SevenNet-l3i5 (machine-learned potential) run on Ni3ZrGe2Si2 [Pm, monoclinic] finished: volume = 14.5 A^3/atom
non-SCC DFTB (tight binding) run on silicon dioxide [P21/c, monoclinic] finished: volume = 15.2 A^3/atom; vs measured: SiO2 (P3221): volume 12.55 Å³/atom (diffraction)
MS1 run on InGeSb [R3m] finished: volume = 26.0 A^3/atom
r2SCAN run on tetragonal YNbO4 [I41/a], at 4 GPa finished: volume = 12.0 A^3/atom; vs measured: YNbO4 (C2/c) at ambient pressure: volume 12.36 Å³/atom (diffraction)
r2SCAN run on Cu4Ag2Ni [R3m, rhombohedral], at 5 GPa finished: volume = 12.7 A^3/atom
HSE06 run on ZnCaSrP2 [Cmc21, orthorhombic], (001) biaxial strain, ε = -1% finished: volume = 23.3 A^3/atom
MACE-MPA-0 (machine-learned potential) run on Sc5HfN5 [C2/m], at 6 GPa finished: volume = 12.2 A^3/atom
SCAN run on MgAg2SiO4 [I-4, tetragonal] finished: volume = 12.9 A^3/atom
HSE06 run on InIr4Ca2Ge3 [P-4m2, tetragonal] finished: volume = 18.6 A^3/atom
MACE-MPA-0 (machine-learned potential) run on Co2Pt7 [P-31m] finished: volume = 14.9 A^3/atom
LAK run on V2TaGe2 [P4/mbm, tetragonal], +1% strain applied along the [100] axis finished: volume = 15.3 A^3/atom
LDA run on AlAgCoTi [I-4m2, tetragonal] finished: volume = 13.7 A^3/atom
PET-OMat-S (machine-learned potential) run on cubic potassium tantalum oxide finished: volume = 13.1 A^3/atom; vs measured: volume 12.69 Å³/atom (298 K, diffraction)
r2SCAN+rVV10 run on SnSc2GeO5 [P3m1, trigonal] finished: volume = 13.4 A^3/atom
vdW-DF-cx run on Al2Ti6O [P-3m1, trigonal], at 6 GPa finished: volume = 14.3 A^3/atom
r2SCAN run on In3S4 [Cmmm, orthorhombic], -2% strain applied along the [010] axis finished: volume = 22.5 A^3/atom; vs measured: unstrained In3S4 (Fd-3m): volume 22.02 Å³/atom (diffraction)
r2SCAN+D3(BJ) run on Al6Te2Se3S [P3m1, trigonal], (0001) biaxial strain, ε = -2% finished: volume = 25.5 A^3/atom
MACE-MPA-0 (machine-learned potential) run on rutile vanadium(IV) oxide, -1.5% strain applied along the [110] axis finished: volume = 10.3 A^3/atom; vs measured: unstrained VO2 (P42/mnm): volume 9.77 Å³/atom (diffraction)
SCAN run on TaPd7 [C2/m] finished: volume = 14.9 A^3/atom
PBEsol run on In4Gd [P21/m, monoclinic] finished: volume = 24.5 A^3/atom
SOGGA run on t-lanthanum orthovanadate, +2% strain applied along the [100] axis finished: volume = 15.0 A^3/atom; vs measured: unstrained LaVO4 (P21/c): volume 13.90 Å³/atom (293 K, diffraction)
PBEsol run on CaRbSbCl6 [P312, trigonal] finished: volume = 33.3 A^3/atom
r2SCAN run on yttrium disilicide [Fm-3m, cubic] finished: volume = 24.0 A^3/atom; vs measured: YSi2 (P6/mmm): volume 17.53 Å³/atom (diffraction)
SevenNet-l3i5 (machine-learned potential) run on RhSrBaH5 [Imm2, orthorhombic], -1.2% strain applied along the [100] axis finished: volume = 15.1 A^3/atom
r2SCAN+rVV10 run on ScHfPt4Si2 [Amm2] finished: volume = 15.7 A^3/atom
SevenNet-0+D3(BJ) (machine-learned potential) run on TiP2O6F2 [P-3, trigonal], at 0.5 GPa finished: volume = 12.9 A^3/atom
LAK run on GaInCu2Pt4 [I4/mmm, tetragonal] finished: volume = 15.4 A^3/atom
vdW-DF-cx run on TiSe2 [R3m], at 0.5 GPa finished: volume = 21.2 A^3/atom; vs measured: TiSe2 (P-3m1) at ambient pressure: volume 21.80 Å³/atom (diffraction)
rVV10 run on C2H5N3O3 [Cc, monoclinic], at 3 GPa finished: volume = 7.5 A^3/atom; vs measured: C2H5N3O3 (Cc) at ambient pressure: volume 8.42 Å³/atom (77 K, diffraction)
PBEsol run on TiMg2GeO6 [C2/m, monoclinic] finished: volume = 9.4 A^3/atom
r2SCAN run on As4Al2NSb5 [Pm, monoclinic] finished: volume = 26.4 A^3/atom
LDA run on UPtSb [P63/mmc] (remark: doubtful: this method may have relaxed the cell to another structure than the given one) finished: volume = 19.4 A^3/atom